{"compound": "Ti3SiC2", "space_group": "P63/mmc", "method": "r2SCAN", "V/N [Å^3/atom]": 12, "expt.": "volume = 11.89 Å³/atom (diffraction)"}